DFT results

Crystal & Symmetry & System & Theory & Calculated minimum direct band gap [eV] & lab value \\
\hline
YZnAsO & R-3m & (11-20) slab, 5.9 Å film & HSE06 & 1.828 & bulk YZnAsO (P4/nmm): band gap = 1.9 eV (optical) \\